At the r2SCAN level, SrPb [P4/mmm] shows an average volume per atom of 33.8 Å^3/atom. In experiments on SrPb (Cmcm), the volume is 35.66 Å³/atom (diffraction).
At the PET-OMAD-S (machine-learned potential) level, Sr2SeS [P4/mmm] shows an average volume per atom of 28.2 Å^3/atom.
According to PET-OMAD-S (machine-learned potential), CsRb3Pd2C4 [Cm, #8] has an average volume per atom of 26.4 Å^3/atom.
According to PET-OMat-S (machine-learned potential), CaC2-I (uniaxial strain ε = -1.5% along [110]) has an average volume per atom of 15.9 Å^3/atom. Experiment gives unstrained CaC2 (P-1) a volume of 16.32 Å³/atom (diffraction).
According to PBE+D3, MgZnO2 [R3m] (+0.75% biaxial strain in the (0001) plane) has an average volume per atom of 12.2 Å^3/atom.
At the PBEsol level, delafossite CuInO2 [R-3m, #166] shows an average volume per atom of 13.6 Å^3/atom. In experiments on it, the volume is 13.60 Å³/atom (diffraction).
At the LDA level, Au2CuAl [I-4m2, #119] shows an average volume per atom of 14.6 Å^3/atom.
At the PBEsol level, hexagonal VB2 (uniaxial strain ε = +1.5% along [11-20]) shows an average volume per atom of 7.7 Å^3/atom. In the lab, unstrained VB2 (P6/mmm) shows a volume of 7.82 Å³/atom (diffraction).
At the rev-vdW-DF2 level, ordered InSe0.5S0.5 [R3m, #160] shows an average volume per atom of 28.2 Å^3/atom.
According to AM05, zinc-blende GaP ((001) plane strained biaxially by -1.6%) has an average volume per atom of 19.8 Å^3/atom. As measured, unstrained GaP (F-43m) has a volume of 20.24 Å³/atom (diffraction).
At the LDA level, L21 ScCu2Al shows an average volume per atom of 13.8 Å^3/atom.
According to PBEsol, B2AsN [P-4m2, #115] has an average volume per atom of 9.4 Å^3/atom.